- tetragonal Ag2MgGeS4 in I-42m: TM electron effective mass 0.20 m_e
- monoclinic Pd2Te2SeS in Pm: DFT (r2SCAN) electron-phonon coupling constant λ 0.504, electrons' mean free path at 300 K 5.483 nm
- tetragonal W2VNb in P4/mmm: SevenNet-l3i5 (machine-learned potential) elastic constant C44 55.87 GPa, Poisson's ratio (Hill average) 0.404, longitudinal speed of sound in a polycrystal 4.986 km/s, transverse speed of sound in a polycrystal 1.999 km/s, elastic Debye temperature 268.0 K
- cubic SnCd in Pm-3m: DFT (r2SCAN) formation energy 0.21 eV/atom
- rhombohedral Na2GeTeO6 in R-3, with the lattice vectors of Na2TiTeO6: hybrid DFT (HSE06) (remark: without LO-TO splitting) highest zone-center phonon 803 cm-1
- cubic Ti2SrBaO6 in Fm-3m: hybrid DFT (HSE06) calculated band gap 3.30 eV [experiment: Ba0.5Sr0.5TiO3 (alloy, Pm-3m): optical gap = 3.05 eV (film, spin-coated at 5500 rpm on Si, annealed at 850 C, Tauc plot from reflectance)]
- hexagonal AgY in P63/mmc: MACE-MPA-0 (machine-learned potential) (remark: without LO-TO splitting) highest zone-center phonon 120 cm-1
- monoclinic Cd2ZnMgS2Se2 in Pm: hybrid DFT (HSE06) calculated band gap 2.11 eV
- trigonal ScLi2RbSb2 in P-3m1: DFT-PBEsol (remark: doubtful) electron effective mass 0.70 m_e
- BiSbV2O8 in P2, +3% biaxial strain in the (100) plane: DFT-PBEsol calculated band gap 2.45 eV
- tetragonal Al3Cr8C in P422: PET-OMat-S (machine-learned potential) bulk modulus 164 GPa
- tetragonal TiGeO4 in I41/a: DFT (r2SCAN) calculated smallest direct gap 3.087 eV
- AuGaTe2 in I-42d, on the lattice of AuInTe2: SOGGA (remark: without LO-TO splitting) highest zone-center phonon 170 cm-1
- tetragonal Ca4RbKCs2Sb4 in I4mm: r²SCANh calculated smallest direct gap 2.430 eV
- monoclinic BiSbO4 in Cm: DFT-PBEsol elastic Debye temperature 305.8 K
- trigonal ZnSnTe2 in P3m1: rVV10 formation energy -0.24 eV/atom
- triclinic InCu in P-1, with the lattice vectors of AuIn: DFT (r2SCAN) calculated band gap 0.00 eV
- CsKPdO2 in C2/m: hybrid DFT (HSE06) calculated smallest direct gap 3.336 eV
- tetragonal Al2Os2LuB in P4/mmm: DFT-PBEsol lattice constant a 4.167 Å
- monoclinic VRbOBr4 in C2: DFT-PBEsol bulk modulus 8 GPa
- tetragonal InScY in P4/nmm: PET-OMAD-S (machine-learned potential) lowest optical phonon at the zone centre (negative if imaginary) 72.83 cm⁻¹
- tetragonal As2CuO4 in P4/ncc: r²SCAN+D3(BJ)-ATM (remark: not the ground state; doubtful: it includes the strain energy of another functional's geometry) formation energy -1.07 eV/atom
- orthorhombic IrRuY in Imma, -3% biaxial strain parallel to (001): DFT-PBEsol lowest optical phonon at the zone centre (negative if imaginary) 72.62 cm⁻¹
- cubic SnCoMn2 in F-43m, (111) in-plane biaxial strain of +2%, no out-of-plane cell relaxation: hybrid DFT (HSE06) density of states within about 0.2 eV of the Fermi level 0.680 states/eV per atom, energy relative to the unstrained cell 8.272 meV/atom, mean in-plane stress, positive in tension 2.840 GPa
- trigonal ZnS in P3m1, (0001) in-plane biaxial strain of +2.4%, no out-of-plane cell relaxation: DFT (LDA) calculated band gap 1.71 eV [experiment: unstrained ZnS (β (cubic)): band gap = 3.6 eV (direct)]
- tetragonal Hf3Ti in P4/mmm: DFT-PBEsol resistivity times mean free path, ρλ (in the basal plane) 7.136 10⁻¹⁶ Ω m², resistivity times mean free path, ρλ (along c) 4.561 10⁻¹⁶ Ω m²
- rhombohedral Ga4HgP4Se in R3m: DFT (r2SCAN) calculated smallest direct gap 1.196 eV
- Ga7As6Sb in R3m: DFT-PBEsol calculated band gap 0.00 eV
- orthorhombic ZnAu2CaSr in Imm2: r²SCAN+SOC density of states within about 0.2 eV of the Fermi level 0.421 states/eV per atom
- PtAlO2 in R-3m: SevenNet-0 (machine-learned potential) shear modulus (Hill average) 72.76 GPa, Young's modulus (Hill average) 194.1 GPa, elastic constant C11 281.9 GPa, elastic constant C12 157.3 GPa, elastic constant C13 90.83 GPa, elastic constant C33 544.7 GPa
- orthorhombic In3SbSeS in Cmcm: PET-OMAD-S (machine-learned potential) bulk modulus 55 GPa
- CsNbO3 in R3m: hybrid DFT (HSE06) volume 15.4 Å³/atom [experiment: CsNbO3 (P21/c): volume = 18.67 Å³/atom (diffraction)]